Computed values

DD-r²SCANH run on ordered In₀.₅Ga₀.₅Se in No. 9 finished: theoretical bandgap energy = 1.4 eV
DFT-HSE06 run on Be₇MgS₅Se₃ in No. 156 finished: theoretical bandgap energy = 3.3 eV
DFT (LDA) run on AlAuCaSr in No. 38, on the lattice of SrCaAuZn finished: theoretical bandgap energy = 0.0 eV
AM05 run on CaNOY in No. 123 finished: theoretical bandgap energy = 0.7 eV
HLE17 run on MgO₄Se in No. 63 finished: theoretical bandgap energy = 3.7 eV
DD-r²SCANH run on 2H-SnS2 in P-3m1, +3.6% shear strain between [0001] and [11-20] finished: theoretical bandgap energy = 2.5 eV; vs experiment: SnS2 (P-3m1): band gap = 2.2 eV (n-type)
EV93 run on Hf₂S₃SnTe₃ in No. 156 finished: theoretical bandgap energy = 0.0 eV
DFT-PBEsol run on Al₃RhSn₂Ti₃ in No. 189, on the lattice of Sc3RhAl3Sn2 finished: theoretical bandgap energy = 0.0 eV
WC run on Ga4SeS3Te2 in Cm finished: theoretical bandgap energy = 1.9 eV
HSE12s run on Cd₂Hg₃S₃Se₂ in No. 44 finished: theoretical bandgap energy = 0.8 eV
DFT-HSE06 run on ordered AlP₀.₅As₀.₅ in No. 156, -1.2% biaxial strain in the (0001) plane finished: theoretical bandgap energy = 2.4 eV
vdW-DF2 run on CrF₅Li₂O in No. 8, on the lattice of Li2MoOF5 finished: theoretical bandgap energy = 1.3 eV
DFT-HSE06 run on CMn₂ in No. 164, on the lattice of CV2 finished: theoretical bandgap energy = 0.0 eV
DD-r²SCANH run on O₂Te in No. 135 finished: theoretical bandgap energy = 5.6 eV; vs experiment: O2Te (amorphous): optical gap = 3.37 eV
DFT-HSE06 run on wurtzite MgSe finished: theoretical bandgap energy = 3.7 eV; vs experiment: MgSe (zinc blende, F-43m): band gap = 4.05 eV (300 K)
DFT-PBEsol run on AuLa₂Pt in No. 166 finished: theoretical bandgap energy = 0.0 eV
GW (G0W0 from r²SCAN) run on BiKMg in No. 129, at 2 GPa finished: theoretical bandgap energy = 1.6 eV; vs experiment: BiKMg (P4/nmm) at ambient pressure: band gap = 0.02 eV (single crystal, 5.2 K, scanning tunnelling spectroscopy)
BEEF-vdW run on GaInN₄Sc₂ in No. 99 finished: theoretical bandgap energy = 0.5 eV
DFT-HSE06 run on InNaS₂ in No. 156 finished: theoretical bandgap energy = 2.8 eV; vs experiment: InNaS2 (R-3m): band gap = 2.3 eV
DFT-HSE06 run on cubic H₂Lu, +4.5% shear strain between [001] and [110] finished: theoretical bandgap energy = 0.0 eV; vs experiment: unstrained H2Lu (cubic fluorite, Fm-3m): band gap = 0 eV (metallic, no gap)
BEEF-vdW run on RhCoAl2 in Fm-3m finished: theoretical bandgap energy = 0.0 eV
PBEsol+SOC run on ordered In₀.₅Al₀.₅Sb in No. 115, +2% biaxial strain in the (001) plane finished: theoretical bandgap energy = 0.2 eV
AM05 run on hawleyite (CdS), -1% uniaxial strain along [001] finished: theoretical bandgap energy = 1.1 eV; vs experiment: unstrained CdS (zincblende, F-43m): band gap = 2.4 eV (300 K, direct)
B1WC run on stishovite (O₂Si) finished: theoretical bandgap energy = 7.3 eV; vs experiment: optical gap = 8.75 eV (single crystal, 290 K, optical absorption threshold)
DFT-PBEsol run on BePbZn2S4 in I-42m finished: theoretical bandgap energy = 1.0 eV
DFT (LDA) run on MgNiSi in P4/nmm finished: theoretical bandgap energy = 0.0 eV
DFT-HSE06 run on Y6C2NO3 in C2/m, at 2 GPa finished: theoretical bandgap energy = 0.0 eV
DFT-PBEsol run on AgInTe₂ in No. 121, -0.5% biaxial strain in the (110) plane finished: theoretical bandgap energy = 1.0 eV; vs experiment: unstrained AgInTe2 (I-42d): band gap = 1.0 eV (approximate)
rSCAN run on ordered Ba₀.₅Sr₀.₅Zn in No. 123 finished: theoretical bandgap energy = 0.0 eV
DFT-HSE06 run on Ag4Se3 in I41/amd finished: theoretical bandgap energy = 0.0 eV
rev-vdW-DF2 run on CaSrF2 in C2/m finished: theoretical bandgap energy = 0.0 eV
HSE12s run on Ba2Br5 in Ibam, -0.75% biaxial strain in the (001) plane finished: theoretical bandgap energy = 0.0 eV